BaGa5Si3 (Pm) by r2SCAN -> volume 21.8 Å³ per atom
YFeAsO6 (P21/c) by r²SCAN+U+rVV10 -> volume 11.4 Å³ per atom
Nb5Fe4Pd (C2/m) by r2SCAN -> volume 15.2 Å³ per atom
Pt4Ge5 (Cmc2_1) by r2SCAN -> volume 17.1 Å³ per atom
AgMnSbO4F2 (P-1) by r²SCAN+U+rVV10 -> volume 13.6 Å³ per atom
TcAu2Tl5 (P3) by r2SCAN -> volume 26.2 Å³ per atom
AuTaO4 (I2_12_12_1) by r2SCAN -> volume 13.3 Å³ per atom
Ti5CN4 (I4/m) by r2SCAN -> volume 9.6 Å³ per atom
ZnBe2Te3 (I-4m2) by r²SCAN+rVV10 -> volume 24.3 Å³ per atom
La3PdInS7 (P63) by r2SCAN -> volume 24.4 Å³ per atom
oP10-FeB4 by r2SCAN -> volume 7.1 Å³ per atom [expt.: volume = 7.28 Å³/atom (diffraction)]
Co3H (P63/mmc) by r2SCAN -> volume 8.5 Å³ per atom